Simulation summary

SbSBr in Pnma by BLYP (remark: it relaxed far from the starting structure) → cell length a 9.488 Å, b 4.128 Å, c 13.003 Å; vs experiment: a = 8.26, b = 3.97, c = 9.79 Å (diffraction, on the paper's own axes)
PbSiO3 in No. 13 by vdW-DF3-opt2 → cell length a 11.213 Å, b 7.050 Å, c 13.009 Å, unit-cell angle β 119.45 °; vs experiment: a = 11.195, b = 7.037 Å (single crystal, single-crystal X-ray diffraction, on the paper's own axes)
Hf3Ge2 in No. 127 by SCAN → cell length a 7.086 Å, c 3.639 Å; vs experiment: a = 7.06, c = 3.72 Å (U3Si2 type)
C15 LaRh2 in Fd-3m by r2SCANh → cell length a 7.629 Å; vs experiment: a = 7.647 Å (diffraction)
CdSr2Ge2OS6 in No. 113 by MS2 → cell length a 9.646 Å, c 6.235 Å; vs experiment: a = 9.592 Å (tetragonal)
GaAgTe2 in No. 122 by optB86b-vdW → cell length a 6.361 Å, c 12.167 Å; vs experiment: a = 6.29, c = 11.95 Å (experiment)
Pt2Pr in No. 227 by rev-vdW-DF2 → cell length a 7.785 Å; vs experiment: a = 7.711 Å (MgCu2 type)
FeNbSb half-Heusler by DFT-HSE06 → cell length a 5.880 Å; vs experiment: a = 5.95 Å (half-Heusler)
delta′-LiAl3 in Pm-3m by DFT-PBEsol → cell length a 4.001 Å; vs experiment: a = 4.01 Å (δ' (L1_2), precipitate in Al-Li alloys)
filled skutterudite Ru4LaSb12 by HSE06+D3 → cell length a 9.133 Å; vs experiment: a = 9.277 Å (single crystal)
YSi2 in No. 191 by DFT (LDA) → cell length a 4.034 Å, c 3.861 Å; vs experiment: a = 3.83, c = 4.14 Å (diffraction)
layered perovskite Ti2La2O7 in No. 4 by LAK → cell length a 7.820 Å, b 5.642 Å, c 13.218 Å, unit-cell angle β 98.54 °; vs experiment: a = 7.809, b = 5.546, c = 13.014 Å (powder diffraction, on the paper's own axes)
zinc-blende HgTe by B3LYP → cell length a 6.709 Å; vs experiment: a = 6.461 Å (zinc-blende)
covellite CuS in No. 194 by optB88-vdW → cell length a 3.812 Å, c 16.526 Å; vs experiment: a = 3.792, c = 16.34 Å (covellite)
monoclinic ZrO2 by BLYP → cell length a 5.245 Å, b 5.272 Å, c 5.450 Å, unit-cell angle β 99.60 °; vs experiment: a = 5.148, b = 5.203, c = 5.316 Å (on the paper's own axes)
TiS3 in No. 11 by OFR2 → cell length a 4.976 Å, b 3.387 Å, c 8.893 Å, unit-cell angle β 97.52 °; vs experiment: a = 4.968, b = 3.401, c = 8.81 Å (295 K, powder X-ray diffraction, on the paper's own axes)
CdI2-type CoBr2 by optB86b-vdW → cell length a 3.688 Å, c 6.007 Å; vs experiment: a = 3.728 Å (CdI2 type)
C14 TiCr2 in P63/mmc by r2SCAN+D4 → cell length a 4.847 Å, c 7.768 Å; vs experiment: a = 4.932 Å (hexagonal)
layered CoLiO2 by HSE06+D3 → cell length a 2.774 Å, c 13.759 Å; vs experiment: a = 2.815, c = 14.052 Å (298 K, diffraction)
Ru3Ba4O10 in No. 64 by MS2 → cell length a 5.795 Å, b 13.190 Å, c 13.055 Å; vs experiment: a = 5.774 Å (single crystal, 300 K, single-crystal X-ray diffraction, on the paper's own axes)
Nb3Br8 in R-3m by r2SCAN+D4 → cell length a 7.107 Å, c 39.662 Å; vs experiment: a = 7.08, c = 38.975 Å (β)
TaAlCa2O6 in No. 14 by HSEsol → cell length a 5.320 Å, b 5.386 Å, c 9.227 Å, unit-cell angle β 125.06 °
Pb5Ge3O11 in No. 143 by revPBE → cell length a 10.620 Å, c 11.152 Å; vs experiment: a = 10.19, c = 10.624 Å (diffraction)
B2 AuY in No. 221 by HSE06+D3 → cell length a 3.528 Å; vs experiment: a = 3.559 Å (CsCl type, 298 K)